With r²SCAN+rVV10, we obtain for Ti3InN in No. 221 a formation energy of -1.01 eV atom⁻¹. Calculations on YOF in P-3m1 with DFT (r2SCAN) yield a formation energy of -4.18 eV atom⁻¹. Experiment gives YOF (R-3m) a formation enthalpy of -1235 kJ/mol (powder, 298 K, oxide melt drop solution calorimetry). With DFT (r2SCAN), we obtain for CsBaScGe2O7 in P21/m a formation energy of -2.56 eV atom⁻¹. Calculations on KIO3 (potassium iodate) in No. 198 with r²SCAN+rVV10 yield a formation energy of -1.02 eV atom⁻¹. Experiment gives KIO3 (P1) a formation enthalpy of -501.4 kJ/mol (298 K). Calculations on Bi2MgTiO6 in R3 with DFT (r2SCAN) yield a formation energy of -2.25 eV atom⁻¹. Calculations on NbSBr in No. 160 with DFT (r2SCAN) yield a formation energy of -1.25 eV atom⁻¹. With r²SCAN+rVV10, we obtain for ErLuCl6 in No. 5 a formation energy of -2.65 eV atom⁻¹. Calculations on PdGa2 in No. 225 with DFT (r2SCAN) yield a formation energy of -0.44 eV atom⁻¹. Calculations on BaSc4Au4 in No. 129 with DFT (r2SCAN) yield a formation energy of -0.75 eV atom⁻¹. With DFT (r2SCAN), we obtain for spinel zinc gallium oxide in No. 227 a formation energy of -2.01 eV atom⁻¹. Calculations on L12 Pt3Pb with DFT-PBE yield a formation energy of -0.07 eV atom⁻¹. Calculations on CsSiN2H in No. 15 with r²SCAN+rVV10 yield a formation energy of -0.84 eV atom⁻¹.